rhombohedral graphite (carbon) | DFT-LDA | shear modulus (Hill average): 114.7 GPa | Young's modulus (Hill average): 278.5 GPa | elastic constant C11: 1080 GPa | elastic constant C12: 221.3 GPa | elastic constant C13: -15.14 GPa | elastic constant C33: 41.78 GPa; vs observed: C (cubic, Fd-3m): shear modulus 532.23 GPa (298 K); C (diamond, Fd-3m): Young's modulus 1000 GPa (298 K)
Ir2Pt2GeSi3 (Pm) | PET-OMat-S (machine-learned potential) | shear modulus (Hill average): 75.42 GPa | Young's modulus (Hill average): 198.7 GPa | Poisson's ratio (Hill average): 0.317 | longitudinal speed of sound in a polycrystal: 4.718 km/s | transverse speed of sound in a polycrystal: 2.442 km/s | elastic Debye temperature: 327.9 K
tungsten trioxide (Pm-3m, cubic) | GGA-PBE | shear modulus (Hill average): 125.9 GPa | Young's modulus (Hill average): 319.8 GPa | energy relative to the P4/nmm structure: 23.42 meV/atom
InBNP (P3m1) | r²SCAN | shear modulus (Hill average): 79.65 GPa | Young's modulus (Hill average): 200.2 GPa | elastic constant C11: 255.5 GPa | elastic constant C12: 68.54 GPa | elastic constant C13: 55.51 GPa | elastic constant C33: 378.4 GPa
ordered In0.5Ga0.5AsN2 (P3m1, trigonal) | PET-OMAD-S (machine-learned potential) | shear modulus (Hill average): 15.19 GPa | Young's modulus (Hill average): 43.78 GPa | elastic constant C11: 164.4 GPa | elastic constant C12: 161.6 GPa | elastic constant C13: 74.10 GPa | elastic constant C33: 181.9 GPa
wurtzite gallium nitride (P6_3mc, hexagonal) | PET-OMat-S (machine-learned potential) | shear modulus (Hill average): 117.4 GPa | Young's modulus (Hill average): 286.8 GPa | elastic constant C11: 341.5 GPa | elastic constant C12: 105.3 GPa | elastic constant C13: 70.03 GPa | elastic constant C33: 368.8 GPa; vs observed: shear modulus 118 GPa, Young's modulus 295 GPa (nanoindentation), C11 390 GPa (wurtzite, single crystal, bulk), C12 145 GPa (single crystal, 300 K), C13 106 GPa (wurtzite), C33 398 GPa (wurtzite, single crystal, bulk)
Cd3ZnTe4 (Pm) | Stillinger-Weber (force field) | shear modulus (Hill average): 20.35 GPa | Young's modulus (Hill average): 53.11 GPa | Poisson's ratio (Hill average): 0.305 | longitudinal speed of sound in a polycrystal: 3.525 km/s | transverse speed of sound in a polycrystal: 1.868 km/s | elastic Debye temperature: 194.8 K
ZrSi5N8 (I-4, tetragonal) | GFN1-xTB (tight binding) | shear modulus (Hill average): 59.31 GPa | Young's modulus (Hill average): 161.5 GPa | elastic constant C11: 249.4 GPa | elastic constant C12: 183.9 GPa | elastic constant C13: 160.9 GPa
Ta5NbC2N4 (Cm) | PET-OMat-S (machine-learned potential) | shear modulus (Hill average): 169.6 GPa | Young's modulus (Hill average): 426.2 GPa | Poisson's ratio (Hill average): 0.257 | longitudinal speed of sound in a polycrystal: 6.393 km/s | transverse speed of sound in a polycrystal: 3.657 km/s | elastic Debye temperature: 531.9 K
CsHgSb (P6_3/mmc, hexagonal) | GGA-PBE (remark: doubtful: the smearing may have much effect on the result) | shear modulus (Hill average): 8.93 GPa | Young's modulus (Hill average): 23.21 GPa | elastic constant C11: 43.53 GPa | elastic constant C12: 27.61 GPa | Poisson's ratio (Hill average): 0.299 | longitudinal speed of sound in a polycrystal: 2.291 km/s
TiTaGe2Si2 (F222, orthorhombic) | PET-OMat-S (machine-learned potential) | shear modulus (Hill average): 99.45 GPa | Young's modulus (Hill average): 242.2 GPa | Poisson's ratio (Hill average): 0.218 | longitudinal speed of sound in a polycrystal: 5.970 km/s | transverse speed of sound in a polycrystal: 3.586 km/s | elastic Debye temperature: 474.7 K
Te2MoO9 (P-3m1, trigonal) | PET-OMat-S (machine-learned potential) | shear modulus (Hill average): 141.2 GPa | Young's modulus (Hill average): 333.0 GPa | elastic constant C11: 382.8 GPa | elastic constant C12: 53.48 GPa | elastic constant C13: 107.8 GPa | elastic constant C33: 262.9 GPa
wurtzite AlAs (P63mc), on the lattice of GaAs | PBE+D3(BJ) | shear modulus (Hill average): 39.77 GPa | Young's modulus (Hill average): 100.1 GPa | elastic constant C11: 127.9 GPa | elastic constant C12: 46.50 GPa | elastic constant C13: 31.14 GPa; vs observed: unstrained AlAs (F-43m): shear modulus 42.4 GPa, Young's modulus 116 GPa
ordered AlAs0.5Sb0.5 (P-4m2, tetragonal) | PET-MAD-S 1.6 (machine-learned potential) | shear modulus (Hill average): 33.32 GPa | Young's modulus (Hill average): 83.91 GPa | elastic constant C11: 107.9 GPa | elastic constant C12: 22.62 GPa | elastic constant C13: 43.08 GPa | elastic constant C33: 89.28 GPa
PtCuSn2 (P-3m1) | PET-OMat-S (machine-learned potential) | shear modulus (Hill average): 23.02 GPa | Young's modulus (Hill average): 64.06 GPa | elastic constant C11: 114.6 GPa | elastic constant C12: 93.04 GPa | elastic constant C13: 75.97 GPa | elastic constant C33: 170.5 GPa
YInN2 (P3m1, trigonal) | PET-MAD-S 1.6+D3(BJ) (machine-learned potential) | shear modulus (Hill average): 97.25 GPa | Young's modulus (Hill average): 245.1 GPa | highest zone-centre vibration of the computed cell: 599.3 cm⁻¹ | energy relative to the P-3m1 order: -14.44 meV/atom | Poisson's ratio (Hill average): 0.260 | longitudinal speed of sound in a polycrystal: 6.465 km/s